Calculated properties

[rVV10] InAl3P2SbAs (space group Amm2) (remark: without LO-TO splitting): highest phonon wavenumber at q = 0 (without LO–TO splitting) = 366 cm⁻¹
[r2SCAN] La2NiSn (space group R3m) (remark: without LO-TO splitting): highest phonon wavenumber at q = 0 (without LO–TO splitting) = 181 cm⁻¹
[rigid-ion Morse (force field)] K2NiF4-type dibarium stannate, +1.5% shear deformation between [001] and [100] (remark: without LO-TO splitting): highest phonon wavenumber at q = 0 (without LO–TO splitting) = 681 cm⁻¹
[PET-OMat-S (machine-learned potential)] Mn2InGe (space group P4/mmm) (remark: without LO-TO splitting): highest phonon wavenumber at q = 0 (without LO–TO splitting) = 220 cm⁻¹
[r2SCAN+D3(BJ)] I2SSr2 (space group R-3m) (remark: without LO-TO splitting): highest phonon wavenumber at q = 0 (without LO–TO splitting) = 222 cm⁻¹
[vdW-DF2] LaNi2P2 (space group I4/mmm), at 6 GPa (remark: without LO-TO splitting): highest phonon wavenumber at q = 0 (without LO–TO splitting) = 289 cm⁻¹
[PBEsol] GdIrSi3 (space group I4mm) (remark: without LO-TO splitting): highest phonon wavenumber at q = 0 (without LO–TO splitting) = 419 cm⁻¹
[SOGGA] MgLa2Y (space group P4mm), +1.6% biaxial strain in the (001) plane, other dimensions held (remark: without LO-TO splitting): highest phonon wavenumber at q = 0 (without LO–TO splitting) = 201 cm⁻¹
[HSE06] Ga3V2 (space group C2/m), in the unit cell of V2Al3 (remark: without LO-TO splitting): highest phonon wavenumber at q = 0 (without LO–TO splitting) = 302 cm⁻¹
[HSE06] Ca3Ge2O8Sr (space group Pm), in the unit cell of SrCa3Sn2O8 (remark: without LO-TO splitting): highest phonon wavenumber at q = 0 (without LO–TO splitting) = 649 cm⁻¹
[PET-MAD-S 1.6 (machine-learned potential)] AsCuO4 (space group I-4) (remark: without LO-TO splitting): highest phonon wavenumber at q = 0 (without LO–TO splitting) = 788 cm⁻¹
[r2SCAN+D3(BJ)] elemental chlorine (Cl) (space group P2_1/c) (remark: without LO-TO splitting): highest phonon wavenumber at q = 0 (without LO–TO splitting) = 489 cm⁻¹ [measured: Cl (Cmce): highest zone-centre phonon 540 cm⁻¹ (15 K, Raman spectroscopy)]
[SevenNet-0+D3(BJ) (machine-learned potential)] As6In7P (space group R3m), -1% [11-20] uniaxial strain (remark: without LO-TO splitting): highest phonon wavenumber at q = 0 (without LO–TO splitting) = 314 cm⁻¹
[PET-MAD-S 1.6+D3(BJ) (machine-learned potential)] Ca2In2S5 (space group P-3m1), -0.8% (0001) biaxial strain (remark: without LO-TO splitting): highest phonon wavenumber at q = 0 (without LO–TO splitting) = 409 cm⁻¹
[HSE06] RaSrMgMoO6 (space group F-43m) (remark: without LO-TO splitting): highest phonon wavenumber at q = 0 (without LO–TO splitting) = 812 cm⁻¹
[MACE-MPA-0 (machine-learned potential)] Cu2ZnGeTe4 (space group I-42m), -3% uniaxial strain along [110] (remark: without LO-TO splitting): highest phonon wavenumber at q = 0 (without LO–TO splitting) = 202 cm⁻¹
[PBEsol] Al3B2Ga3P8 (space group R3m) (remark: without LO-TO splitting): highest phonon wavenumber at q = 0 (without LO–TO splitting) = 746 cm⁻¹
[PBEsol] BaSn2S3 (space group I4/mmm) (remark: without LO-TO splitting): highest phonon wavenumber at q = 0 (without LO–TO splitting) = 223 cm⁻¹
[r2SCAN] HgMg3Se2Te2 (space group P3m1), in the unit cell of Cd3HgSe2Te2 (remark: without LO-TO splitting): highest phonon wavenumber at q = 0 (without LO–TO splitting) = 282 cm⁻¹
[r2SCAN] CaLa2O6V (space group R-3) (remark: without LO-TO splitting): highest phonon wavenumber at q = 0 (without LO–TO splitting) = 692 cm⁻¹
[r2SCAN] As2B4PSb (space group Pmm2), +0.5% (100) biaxial strain (remark: without LO-TO splitting): highest phonon wavenumber at q = 0 (without LO–TO splitting) = 726 cm⁻¹
[PET-MAD-S 1.6 (machine-learned potential)] Sn2Si3C4Ge (space group P3m1), -0.5% uniaxial strain along [11-20] (remark: without LO-TO splitting): highest phonon wavenumber at q = 0 (without LO–TO splitting) = 864 cm⁻¹
[PBEsol] H6PdRb2 (space group Fm-3m), +0.8% [110] uniaxial strain (remark: without LO-TO splitting): highest phonon wavenumber at q = 0 (without LO–TO splitting) = 1950 cm⁻¹
[HSE06+D3] Al2TeSe (space group P-6m2) (remark: without LO-TO splitting): highest phonon wavenumber at q = 0 (without LO–TO splitting) = 457 cm⁻¹